DFT results

NiCo (Pmma, no. 51), under 20 GPa pressure by LDA => total magnetic moment per atom 1.10 μB per atom; vs experimental value: NiCo (Fm-3m) at ambient pressure: saturation moment per atom 1.2 μB (extrapolated to 0 K and infinite field, magnetic induction)
MoCuO4 (Cmcm, no. 63), +2.4% strain along [100], no Poisson relaxation by PBEsol => total magnetic moment per atom 0.17 μB per atom
TaMnSe3 (P21/m, no. 11) by HSE06 => total magnetic moment per atom 0.00 μB per atom
Pt7Co2 (P-31m, no. 162), in the Rh2Pt7 lattice by LDA (VWN) => total magnetic moment per atom 0.67 μB per atom
Ni6PdPt2Fe3 (Pmm2, no. 25) by r²SCAN-L => total magnetic moment per atom 1.19 μB per atom
Ni4EuSb2 (R-3m, no. 166) by PBEsol => total magnetic moment per atom 0.99 μB per atom
Pd9FeTi2 (P4/mmm, no. 123), +1.5% shear, axes [001] and [100] by HSE06 => total magnetic moment per atom 0.38 μB per atom
NiCo4Ir3 (P4mm, no. 99), in the Ir3Co4Pt lattice by optPBE-vdW => total magnetic moment per atom 0.79 μB per atom
Cr2TeO6 (P42/mnm), spins ferromagnetic by WC => total magnetic moment per atom 0.67 μB per atom
Pt3CuCo4 (Cm, no. 8) by r2SCAN => total magnetic moment per atom 1.13 μB per atom
MnCuRbTe2 (I-4m2, no. 119), uniaxially strained by -2.4% along [001] by HSE06 => total magnetic moment per atom 1.00 μB per atom
CrB-type MnB by optB88-vdW => total magnetic moment per atom 0.81 μB per atom; vs experimental value: saturation moment per atom 0.77 μB (10 K, vibrating-sample magnetometry)